Computed values

compound & symmetry & theory & computed E$_{g}$ [eV] & expt. \\
\hline
orthorhombic Al$_{4}$TaZn & Pmmm & DFT (r2SCAN) & 0.00 & - \\
orthorhombic Ga$_{4}$Ir$_{2}$YZr & Amm2 & DFT (r2SCAN) & 0.00 & - \\
trigonal As$_{2}$BaCu$_{2}$Sr & P$\bar{3}$m1 & DFT (r2SCAN) & 0.00 & - \\
tetragonal uranium diantimonide & P4/nmm & r²SCAN+rVV10 & 0.00 & band gap = 0 eV (a metal, no gap) \\
tetragonal As$_{4}$Cu$_{3}$Sr$_{2}$Zn & P$\bar{4}$m2 & DFT (r2SCAN) & 0.00 & - \\
orthorhombic Al$_{3}$Ni$_{2}$Y$_{5}$ & Cmcm & DFT (r2SCAN) & 0.00 & - \\
hexagonal CaHgPb & P6$_{3}$/mmc & DFT (r2SCAN) & 0.00 & - \\
Sn3O(PO4)3 & P21/m & hybrid DFT (HSE06) & 0.00 & - \\
hexagonal AgBiEu & P6$_{3}$/mmc & hybrid DFT (HSE06) & 0.00 & - \\
CdZrCl6 & P-31m & r²SCAN+rVV10 & 3.61 & - \\
trigonal Br$_{6}$CsSnTl & P312 & r²SCAN+rVV10 & 2.00 & - \\
trigonal CdK$_{3}$Np$_{2}$O$_{9}$ & P$\bar{3}$m1 & hybrid DFT (HSE06) & 2.21 & - \\
Ta2NiSe7 & C2/m & hybrid DFT (HSE06) & 0.00 & - \\
cubic C$_{3}$Gd$_{2}$O$_{9}$ & I2$_{1}$3 & hybrid DFT (HSE06) & 7.56 & - \\
Zn2Ga2O5 & R3m & hybrid DFT (HSE06) & 3.01 & - \\
Rb2CeBr2Cl4 & I4/mmm & hybrid DFT (HSE06) & 2.91 & - \\